Simulation summary

At the PBE+U level, NaMnVO4 (Cc, no. 9) shows a formation energy from the elements of -2.32 eV atom⁻¹.

According to r²SCAN, RbAs2F7 (C2/c) has a calculated E_g^dir of 5.04 eV.

According to HSE06, Ac2ThSnS3 (Cc) has a calculated E_g^dir of 0.54 eV.

According to r²SCAN, Ag2Fe2TeSe3 (C2) has a theoretical density of 5.68 g/cm^3 and an energy of cohesion of 3.37 eV atom⁻¹.

At the PBEsol, from the elastic constants level, ZrMnIr2 (Fm-3m) shows a longitudinal sound velocity v_l (polycrystalline average) of 4.66 km/s, a polycrystalline transverse sound velocity of 2.18 km/s and a Θ_D (elastic) of 285 K.

Experiment gives Fe2N (phase not stated) a density of 7.08 g/cm³ (X-ray density). At the r²SCAN level, ζ-diiron nitride shows a theoretical density of 6.86 g/cm^3, an energy relative to competing phases of 101 meV atom⁻¹, an energy of cohesion of 4.71 eV atom⁻¹ and a Fermi-level density of states of 0.64 per eV per atom.

At the r2SCAN+rVV10 level, HgPdF4 (I4/mcm, no. 140) shows a formation energy from the elements of -1.52 eV atom⁻¹.

According to r²SCAN, EuTiTaO6 (Cm, no. 8) has a V/N of 13.2 Å3/atom.

According to r²SCAN, Li2TlCuO3 (P3m1, no. 156) has a formation energy from the elements of -1.19 eV atom⁻¹.

In the lab, MoTe2 (P21/m) shows a formation enthalpy of -84 kJ/mol (powder, 298.15 K, quoted from O'Hare and Hope). According to r2SCAN+D4, 3R-molybdenum ditelluride has a formation energy from the elements of -0.31 eV atom⁻¹.

At the r²SCAN level, FePd3 (P63/mmc, no. 194) shows a theoretical density of 10.82 g/cm^3, an energy relative to competing phases of 10 meV atom⁻¹, an energy of cohesion of 4.39 eV atom⁻¹ and a Fermi-level density of states of 0.45 per eV per atom.

Measurements on LiNiO2 (layered, R-3m) find a density of 4.8 g/cm³ (theoretical (crystallographic) density). At the r2SCAN+U level, lithium nickel oxide (P21/c, no. 14) shows a theoretical density of 4.84 g/cm^3 and an energy relative to competing phases of 5 meV atom⁻¹.

At the r²SCAN level, Fe2Ir2Al (I4/mmm) shows a maximum on-site magnetic moment of 3.22 μ_B, a saturation magnetic polarisation J_s of 1.29 T, a modulus of the electron spin polarization P(E_F) of 20 % and an energetic preference for ferromagnetism over the lowest-lying alternative ordering of 32 meV per magnetic atom.

At the r²SCAN level, TiPd2 (Immm, no. 71) shows a shear modulus μ of 56 GPa and a tensile modulus of 151 GPa.

At the r2SCAN+U level, chiolite-type Na5Cr3F14 shows a formation energy from the elements of -3.07 eV atom⁻¹.

At the r2SCAN, on the structure from r2SCANh, of the electrons alone, at long wavelengths level, CuPS3 (C2221, no. 20) shows a n_r2SCAN of 2.709 and a r2SCAN birefringence of 0.371.

At the r²SCAN level, FeCoIr2 (Fm-3m, no. 225) shows a maximum on-site magnetic moment of 3.28 μ_B, a saturation magnetic polarisation J_s of 1.65 T, a modulus of the electron spin polarization P(E_F) of 48 % and an energetic preference for ferromagnetism over the lowest-lying alternative ordering of 14 meV per magnetic atom.

According to r2SCANh, KRhS2 (R-3m, no. 166) has a net spin moment of 0.00 μ_B/atom.

According to HSE06, Ba2AuSb (Fm-3m, no. 225) has a calculated band-gap energy of 0.97 eV.

According to HSE06, Hg2P2Se5S (Cc, no. 9) has a calculated E_g^dir of 2.00 eV.

At the r2SCAN+rVV10 level, RbPaSe3 (R-3m) shows a V/N of 34.6 Å3/atom.

Experiment gives Tl3SbS4 (P1) a density of 6.45 g/cm³ (X-ray density, X-ray diffraction). At the r2SCANh level, Tl3SbS4 (I-43m) shows a calculated E_g^dir of 2.35 eV, a calculated E_gap with SO coupling of 1.84 eV, a theoretical density of 6.09 g/cm^3 and an energy relative to competing phases of 24 meV atom⁻¹.

According to HSE06, BaNiS2 (I212121) has a formation energy from the elements of -1.43 eV atom⁻¹.

At the r²SCAN level, Hf2Ti3SiAs2 (Cmcm, no. 63) shows a formation energy from the elements of -0.94 eV atom⁻¹.

In the lab, CO2 (Pa-3) shows a density of 1.565 g/cm³ (solid, 193 K). At the r2SCAN+D4 level, carbon dioxide (Pa-3, no. 205) shows a theoretical density of 1.75 g/cm^3 and an energy relative to competing phases of -209 meV atom⁻¹.

At the PBE level, Co2FeS6 (Pnnm, no. 58) shows a bulk elastic modulus of 134 GPa.

At the G0W0@r2SCAN level, sodium tetraselenophosphate (P-421c, no. 114) shows a calculated difference between the direct and fundamental G0W0 band gaps without excitonic effects of 0.00 eV.

At the PBE level, Cs3CdCl5 (I4/mcm, no. 140) shows a calculated E_g^dir of 3.52 eV.

At the r²SCAN level, C1b MgAgAs shows a formation energy from the elements of -0.26 eV atom⁻¹.

According to r²SCAN, HfCu2P2 (P-3m1, no. 164) has a V/N of 15.2 Å3/atom.

At the r2SCAN+rVV10 level, NaAs4O6Cl (P6/mmm, no. 191) shows a theoretical density of 3.72 g/cm^3 and an energy of cohesion of 4.04 eV atom⁻¹.

According to r²SCAN, LiHB2O4 (P21) has a V/N of 7.2 Å3/atom.